DFT results

formula, symmetry, system, theory, remark, result, measured
LaV₂Si₂C, P4/mmm, on the lattice of LaMo2Si2C, DFT-r2SCAN, -, avg. NN distance rNN 2.360 Å; avg. NN distance at the V site (2 neighbors) 2.118 Å, -
HgZn3Se3Te, P3m1, -, DFT-r2SCAN, -, formation energy from the elements -0.59 eV per atom, -
Hf₃Se, Cmcm, on the lattice of Ti3Se, DFT-PBEsol, without LO-TO splitting, maximum zone-center phonon frequency (no LO-TO splitting) 312 cm-1, -
magnesium silicofluoride, R3̄, -, DFT-PBEsol, -, formation energy from the elements -3.36 eV per atom, -
PdNiCuGa, I4̄m2, -, DFT-r2SCAN, -, unit-cell edge length a 3.853 Å; lattice constant c 6.778 Å; theoretical density 9.850 g/cm³; avg. NN distance rNN 2.566 Å, -
yttrium monocarbide, Cmcm, -, DFT-PBEsol, -, D(E) averaged from about 0.2 eV below to about 0.2 eV above EF 0.431 states/eV per atom; average vF 4.794 10⁵ m/s; direction-averaged Drude plasma frequency 4.705 eV; (ρλ)_avg over directions 13.45 10⁻¹⁶ Ω m², -
RbSnP, P3m1, -, DFT-PBEsol, without LO-TO splitting, maximum zone-center phonon frequency (no LO-TO splitting) 296 cm-1, -
Zr₂HfNbSe₈, C2/m, -, r²SCAN+rVV10, without LO-TO splitting, maximum zone-center phonon frequency (no LO-TO splitting) 263 cm-1, -
Ga₂TaAsO₈, Cmmm, -2.4% biaxial strain in the (010) plane, DFT-r2SCAN, without LO-TO splitting, maximum zone-center phonon frequency (no LO-TO splitting) 966 cm-1, -
aluminium arsenate, I4̄, on the lattice of AlPO4, DFT-r2SCAN, -, G_Hill 18.19 GPa; Young's modulus E in the Hill approximation 45.36 GPa; single-crystal elastic constant C11 64.27 GPa; single-crystal elastic constant C12 -5.01 GPa; single-crystal elastic constant C13 26.15 GPa, -
wolframite nickel(II) tungstate, -, -1.5% biaxial strain in the (100) plane, SevenNet-l3i5 (machine-learned potential), not the ground state, mean atomic volume 11.1 Å^3/atom, unstrained NiWO4 (P2/c): volume = 10.65 Å³/atom (diffraction)
Au3CoNi2O6, C2/m, -, DFT-HSE06, not the ground state, D(E) averaged from about 0.4 eV below to about 0.4 eV above EF 0.260 states/eV per atom; degree of spin polarisation around EF 49.96 %; highest spin magnetic moment among all atomic sites 1.652 μB, -